Computed values

Compound & Symmetry & Theory & Cell volume per atom [Å³ per atom] & observed \\
\hline
Mo$_7$Al$_8$FeO$_{24}$ & Pm, No. 6 & r²SCAN+U & 12 & - \\
ZrAs2 & Pnma & PBEsol & 19 & volume = 18.87 Å³/atom (diffraction) \\
CrNaF$_6$ & R$\bar{3}$, No. 148 & r²SCAN+U & 14 & - \\
Zn2VN3 & Cmc21 & r2SCAN & 11 & - \\
Sn$_6$TiO$_8$ & F$\bar{4}$3m, No. 216 & r²SCAN+rVV10 & 20 & - \\
Sc$_7$O$_6$N$_2$ & P$\bar{1}$, No. 2 & r2SCAN & 12 & - \\
Ni2V2O7 & P21/c & r²SCAN+U & 11 & volume = 11.33 Å³/atom (diffraction) \\
InMgLiTe$_3$ & C222$_1$, No. 20 & HSE06+D3 & 31 & - \\
LiZn2BO4 & Pmn21 & r2SCAN & 10 & - \\
Cu$_2$GeSeS$_2$ & Imm2, No. 44 & HSE06 & 20 & - \\
Au$_2$Mo$_2$CO$_2$ & R$\bar{3}$m, No. 166 & r2SCAN & 13 & - \\
GaFe$_4$B$_4$ & Immm, No. 71 & r2SCAN & 9 & - \\
GaAl3O6 & C2/m & r2SCAN & 10 & - \\
Rh$_2$SrP$_4$ & I4/mmm, No. 139 & r2SCAN & 18 & - \\
Zn$_4$Rh$_3$ & R$\bar{3}$, No. 148 & r2SCAN & 13 & - \\
Ca2BiAlO6 & P21/c & r²SCAN+rVV10 & 12 & - \\
Cd$_2$HgSe$_3$ & Cc, No. 9 & r²SCAN+rVV10 & 29 & - \\
CoAs$_2$ (cobalt diarsenide) & Fm$\bar{3}$m, No. 225 & r2SCAN & 16 & CoAs2 (P21/c): volume = 15.42 Å³/atom (diffraction) \\
Ga$_3$CuAc$_2$ & P6/mmm, No. 191 & r2SCAN & 25 & - \\
BaB$_2$O$_4$ (BBO) & Pbcn, No. 60 & r²SCAN+rVV10 & 14 & BaB2O4 (R3c): volume = 13.92 Å³/atom (323 K, diffraction) \\
Ba$_2$PbSi$_2$O$_{10}$S & Pnma, No. 62 & r2SCAN & 15 & volume = 15.13 Å³/atom (296 K, diffraction) \\
BiBa$_2$I & C2/c, No. 15 & r²SCAN+rVV10 & 46 & - \\
L12 yttrium trialuminide & - & LDA & 18 & - \\
Ba$_4$Hf$_3$O$_{12}$ & C2/m, No. 12 & r²SCAN+rVV10 & 15 & - \\